We ran PBEsol on spinel ZnGa2O4 (space group Fd-3m) (-0.8% uniaxial strain along [001]) and found that its volume is 10.4 Å³ per atom.

When Mo$_2$Si$_2$V (space group P4/mbm) is calculated with PET-MAD-S 1.6 (machine-learned potential), the volume is 13.9 Å³ per atom.

When Al$_5$CoNi$_4$ (space group P3m1) (under 2 GPa) is calculated with HSE06, the volume is 12.7 Å³ per atom.

We ran r²SCAN on BiHf$_2$SbTi$_2$ (space group I4mm) and found that its volume is 20.7 Å³ per atom.

When CuFSSr (space group P4/nmm) (-3.6% [001] uniaxial strain) is calculated with r²SCAN, the volume is 16.6 Å³ per atom. Experimentally, unstrained CuFSSr (P4/nmm) has a volume of 16.94 Å³/atom (diffraction).

When Mn3Sn (space group Fm-3m) (-4.5% uniaxial strain along [001]) is calculated with OFR2 (remark: not the ground state; doubtful), the volume is 14.0 Å³ per atom. Experimentally, unstrained Mn3Sn (P63/mmc) has a volume of 15.77 Å³/atom (diffraction).

When Bi$_2$Ge$_3$O$_9$ (space group P6$_3$/m) ((11$\bar{2}$0) plane strained biaxially by -1.2%) is calculated with PET-OMAD-S+D3(BJ) (machine-learned potential), the volume is 14.2 Å³ per atom. As measured, unstrained Bi2Ge3O9 (P63/m) has a volume of 14.86 Å³/atom (diffraction).

We ran r²SCAN on Hf$_2$O$_8$PbZr (space group P$\bar{4}$2m) and found that its volume is 11.3 Å³ per atom.

When HfIn$_4$TiZr$_4$ (space group P4/m) is calculated with PET-OMat-S (machine-learned potential), the volume is 22.7 Å³ per atom.

We ran rVV10 on C12H12N2Te2 (space group P-1) (+2.4% uniaxial strain along [001]) and found that its volume is 11.3 Å³ per atom. Experiment gives unstrained C12H12N2Te2 (P-1) a volume of 11.63 Å³/atom (93 K, diffraction).

We ran PBEsol on ScCu4Sn (space group F-43m) and found that its volume is 14.4 Å³ per atom.

When Cd$_3$S$_4$Se$_2$Sn$_3$ (space group C2/m) is calculated with r²SCAN, the volume is 23.5 Å³ per atom.

When lithium trisilicate (space group Pbcm) (-1.6% [100] uniaxial strain) is calculated with rigid-ion Morse (force field), the volume is 12.1 Å³ per atom. Experiment gives unstrained Li2Si3O7 (Pbcm) a volume of 11.95 Å³/atom (298 K, diffraction).

We ran PBEsol on Cs$_2$F$_6$InRb (space group Fm$\bar{3}$m) and found that its volume is 21.0 Å³ per atom.

We ran r²SCAN+SOC on CuRu$_3$Ta$_8$ (space group P4/mmm) and found that its volume is 16.4 Å³ per atom.

We ran PET-OMAD-S (machine-learned potential) on Al$_2$Ni$_3$PdTi$_2$ (space group P3m1) (-2% [1$\bar{1}$00] uniaxial strain) and found that its volume is 13.5 Å³ per atom.